| Crystal | Space group | Case | Functional | Remark | Result | experiment |
|---|---|---|---|---|---|---|
| LaCo2AsN | Cmcm, orthorhombic | (100) face, 5.6 Å film | r2SCAN | - | net magnetic moment 0.47 μB per atom | - |
| TiS3 | P21/m, monoclinic | Pt substituting for S (site 1 of 3), 1 in 24 | rVV10 | - | substitution energy 1.16 eV | - |
| InAl4Sb5 | I-4m2 | - | HSE06 | - | theoretical smallest direct gap 1.634 eV | - |
| LaIr4Ge6 | I-42m, tetragonal | (001) face, 4.5 Å film | HSE06 | - | density of states within about 0.2 eV of the Fermi level 0.385 states/eV per atom | - |
| In4Sn3O12 | P1, triclinic | Hg substituting for In (site 3 of 4), 1 in 8 | r2SCAN | - | net spin moment of the cell 1 μB; largest spin moment on one atom 0.236 μB | - |
| Cu2In3Ga | P-4m2, tetragonal | neutral In-site vacancy (site 2 of 3), 24-atom cell | HSE06 | - | density of states within about 0.4 eV of the Fermi level 0.319 states/eV per atom | - |
| chalcopyrite ZnGeP2 | I-42d | Co substituting for Ge, 1 in 8 | PBEsol | doubtful: the moment doesn't fit the electron count, so bands are partly filled on this k-mesh | theoretical widest gap near the Fermi level 0.247 eV; theoretical gap between filled and empty levels 0.000 eV | undoped ZnGeP2 (I-42d): band gap 2.2 eV |
| CsInBr2 | C2/c, monoclinic | (001) face, 10.0 Å film | PBEsol | - | surface energy 0.07 J/m² | - |
| Co4CuAg5Al4 | P-1 | - | EAM (force field) | - | elastic Debye temperature 322.5 K | - |
| Ca2IrInN | P4/mmm, tetragonal | Ge substituting for In, 1 in 6 | PBEsol | - | density of states within about 0.4 eV of the Fermi level 0.468 states/eV per atom | - |
| SrRhF6 | R-3m | neutral H interstitial, 24-atom cell | LDA | - | density of states within about 0.4 eV of the Fermi level 0.639 states/eV per atom; spin polarisation near the Fermi level -29.55 %; net spin moment of the cell 1.788 μB; largest spin moment on one atom 0.557 μB | - |
| CdSe | P42/mnm, tetragonal | - | Stillinger-Weber (force field) | - | volume 30.1 Å³ per atom | CdSe (P63mc): volume 28.05 Å³/atom (diffraction) |